Calculated properties

CuAs2O4 [P4_2/mbc] | r2SCAN+D4 | C33: 170 GPa | C44: 17.4 GPa | C66: 30.1 GPa
tetragonal WSi2 [I4/mmm] | vdW-DF2 | C33: 438 GPa | C44: 165 GPa | C66: 168 GPa; vs expt.: C33 = 552.3 GPa, C44 = 211.6 GPa, C66 = 217.5 GPa
bcc V | PBE | C33: 269 GPa | C44: 23.3 GPa | C66: 23.3 GPa; vs expt.: C44 = 42.6 GPa (bcc, 298 K)
rutile CoF2 | PBE0 | C33: 202 GPa | C44: 39.8 GPa | C66: 86.7 GPa
ZrW2O8 [P213] | BEEF-vdW | C33: 132 GPa | C44: 27.8 GPa | C66: 27.8 GPa; vs expt.: C44 = 27.4 GPa (alpha, cubic, 300 K, resonant ultrasound)
zincblende ZnSe | HSE06 | C33: 86.5 GPa | C44: 40.1 GPa | C66: 40.1 GPa; vs expt.: C44 = 39.84 GPa (cubic, single crystal, 300 K, ultrasonic)
α-NiS | AM05 | C33: 246 GPa | C44: 12.3 GPa | C66: 23.9 GPa
Rb2CuCl4 [Cmce] | rVV10 | C33: 32.2 GPa | C44: 14.7 GPa | C66: 4.1 GPa
α-B6O | vdW-DF2 | C33: 451 GPa | C44: 180 GPa | C66: 233 GPa
WB4 [P6_3/mmc] | HSE06+D3 | C33: 1105 GPa | C44: 197 GPa | C66: 246 GPa
C16 CuAl2 | HSEsol | C33: 220 GPa | C44: 14.7 GPa | C66: 59.7 GPa
BiCuOSe [P4/nmm] | revPBE | C33: 85.3 GPa | C44: 18.1 GPa | C66: 36.3 GPa
B2 CsI | rev-vdW-DF2 | C33: 25.5 GPa | C44: 8.3 GPa | C66: 8.3 GPa; vs expt.: C44 = 6.3 GPa (293 K)
SrIn2As2 [P6_3/mmc] | PBE | C33: 81.2 GPa | C44: 26.3 GPa | C66: 29.7 GPa
BaZnF4 [Cmc2_1] | HSE06+D3 | C33: 85.2 GPa | C44: 19.6 GPa | C66: 29.6 GPa
dolomite (CaMg(CO3)2) | revPBE+D3 | C33: 106 GPa | C44: 40.1 GPa | C66: 65.8 GPa; vs expt.: C33 = 112.8 GPa (ultrasonic), C44 = 39.8 GPa (ultrasonic)